Computed values

According to PBE0+D3(BJ)-ATM, a (010)-oriented surface of NbVO<sub>5</sub> in No. 8 (film 3.7 angstroms in thickness) has an E<sub>vac</sub> − E<sub>VBM</sub> of 8.3 eV.
At the PBEsol level, a (11-20)-oriented surface of TiMoN<sub>2</sub> in No. 187 (film 7.0 angstroms in thickness) shows a nearest-neighbor distance averaged over all atoms of 1.980 Å, a z<sub>max</sub> − z<sub>min</sub> of the slab's atomic positions of 5.630 Å and a min. internuclear distance of 1.936 Å.
At the PBEsol level, the (110) surface of HfZrO4 in I41/a (7.1 Å film) shows a CBM depth below vacuum of 2.3 eV.
According to LDA, the point defect Te<sub>S</sub> in a sheet of Hf<sub>3</sub>Se<sub>5</sub>S (1 out of 4) has an E<sub>vac</sub> − E<sub>VBM</sub> of 5.8 eV.
At the PBEsol level, RhCo in No. 187 (remark: doubtful: it includes the strain energy of another functional's geometry) shows an enthalpy of formation of 0.1 eV per atom.
At the LDA level, the (100) surface of Cu2NI in I-4m2 (5.3 Å film) shows a calculated E<sub>g</sub> of 0.0 eV.
At the PBEsol level, Cu<sub>2</sub>InAlO<sub>4</sub> in No. 166 (remark: doubtful) shows a static dielectric constant ε<sub>0</sub> of 10.
According to BLYP, Ti<sub>2</sub>TaGe<sub>3</sub> in No. 13 has an enthalpy of formation of -0.1 eV per atom.
At the r2SCAN level, a freestanding sheet of Ga<sub>3</sub>Se<sub>2</sub>S shows a CBM depth below vacuum of 3.5 eV.
At the PBEsol level, Mg<sub>3</sub>CdO<sub>4</sub> in No. 215 shows a relative permittivity ε<sub>r</sub> (electronic contribution, averaged over directions) of 3.653, a long-wavelength refractive index n<sub>∞</sub> averaged over polarisation directions of 1.911 and a double refraction (n<sub>e</sub> − n<sub>o</sub>) of 0.000.
At the PBEsol level, YTi<sub>2</sub>Si<sub>2</sub> in No. 164 shows an atomic volume of 20 A^3/atom.
At the PBE level, the point defect V<sub>Co</sub><sup>0</sup> (8-fold site) in Fe<sub>2</sub>Co<sub>3</sub> in No. 139 (supercell of 25 atoms) shows an average outward displacement of the defect's nearest neighbors of -0.074 Å and a maximum displacement of a host atom from its unrelaxed position of 0.075 Å.
At the MACE-MPA-0 (machine-learned potential) level, a (0001)-oriented surface of Mo<sub>3</sub>TlTe<sub>3</sub> in No. 176 (film 6.8 angstroms in thickness) shows a surface formation energy of 0.7 J m⁻².
According to WC, a (11-20)-oriented surface of MgZnSSe in No. 160 (film 4.0 angstroms in thickness) has an E<sub>vac</sub> − E<sub>VBM</sub> of 6.4 eV.
According to PW91, Mn3Sn in P63/mmc has a N(E) within ~0.2 eV of E<sub>F</sub> of 0.836 states/eV per atom, a spin polarisation of the electronic states near the Fermi level of 0.90 % and a largest single-site spin moment (m<sub>max</sub>) of 1.714 Bohr magnetons. Measurements on it find an ordered moment of 3 μB (for Mn, by neutron diffraction).
At the rSCAN level, TaNbO4 in Pmmm shows a calculated E<sub>g</sub> of 0.0 eV.
At the PBE level, a (0001)-oriented surface of β-Ge<sub>3</sub>N<sub>4</sub> in No. 176 (film 7.7 angstroms in thickness) shows a calculated E<sub>g</sub> of 0.7 eV.
According to rev-vdW-DF2, a freestanding sheet of ZrPtS<sub>2</sub>Te<sub>2</sub> in No. 6 (thickness 1 layer) (remark: doubtful) has a work function of 4.6 eV.
At the PBE level, a thin film exposing the (001) face of Ru (approximately 9 Å thick) shows a N(E) within ~0.2 eV of E<sub>F</sub> of 1.476 states/eV per atom.
At the rVV10 level, a freestanding sheet of BN in No. 187 (3 monolayers) shows an E<sub>vac</sub> − E<sub>VBM</sub> of 5.8 eV.
According to PBE+D3(BJ), Janus PtSSe has a lattice parameter along the a axis of 3.679 Å, a cell parameter along the c axis of 4.705 Å, a crystal density of 9.215 g/cm³, a nearest-neighbor distance averaged over all atoms of 2.452 Å and an average interlayer spacing of 4.705 Å.
At the PBE level, Bh CoPt shows a N(E) within ~0.2 eV of E<sub>F</sub> of 0.961 states/eV per atom, an average Fermi velocity of 3.757 10⁵ m/s, a spin polarisation of the electronic states near the Fermi level of -64.10 % and a largest single-site spin moment (m<sub>max</sub>) of 1.886 Bohr magnetons. Experimentally, CoPt (CuAuI type, P4/mmm) has an ordered moment of 1.6 μB (for Co, ordered).
According to PBE, a (11-20)-oriented surface of Ga<sub>3</sub>Al<sub>2</sub>P<sub>5</sub> in No. 160 (film 3.9 angstroms in thickness) has a surface formation energy of 0.6 J m⁻².
According to PBE, the (001) surface of rock-salt BaSe in Fm-3m (16.7 Å film) has a surface formation energy of 0.3 J m⁻².
According to PBEsol, a sheet of SnBiSbSe4 (remark: doubtful) has an E<sub>vac</sub> − E<sub>VBM</sub> of 5.5 eV.
At the PBEsol level, thortveitite (Sc2Si2O7) in C2/m shows a lattice parameter along the a axis of 6.479 Å, a b of 8.488 Å and a cell parameter along the c axis of 4.695 Å. Experimentally, Sc2Si2O7 (C2/m) has a = 6.505, b = 8.501, c = 4.68 Å (295 K, powder X-ray diffraction, on the paper's own axes).
At the LDA level, MgCd<sub>4</sub>ZnSe<sub>3</sub>S<sub>3</sub> in No. 6 shows an effective mass of electrons of 0.11 m_e.
At the PBE level, Cd<sub>4</sub>Te<sub>3</sub>S in No. 215 shows a bulk modulus of 39 GPa.
According to PBEsol, LaC<sub>2</sub> in No. 69 has an elastic-constant Debye temperature T<sub>D</sub> of 337.7 K.
At the PBE level, the point defect V<sub>Sb</sub><sup>0</sup> (site 1 of 2) in Al<sub>5</sub>P<sub>3</sub>Sb<sub>2</sub> in No. 160 (supercell of 40 atoms) shows an average outward displacement of the defect's nearest neighbors of -0.160 Å and a maximum displacement of a host atom from its unrelaxed position of 0.575 Å.
According to rev-vdW-DF2, a neutral Ge vacancy (next to 6 Te) in SnGe2SeTe2 in P3m1 (24-atom cell) has an average outward displacement of the defect's nearest neighbors of -0.042 Å and a maximum displacement of a host atom from its unrelaxed position of 0.364 Å.
At the optB88-vdW level, Zr<sub>3</sub>CN<sub>2</sub> in No. 11 shows a N(E) within ~0.4 eV of E<sub>F</sub> of 0.289 states/eV per atom.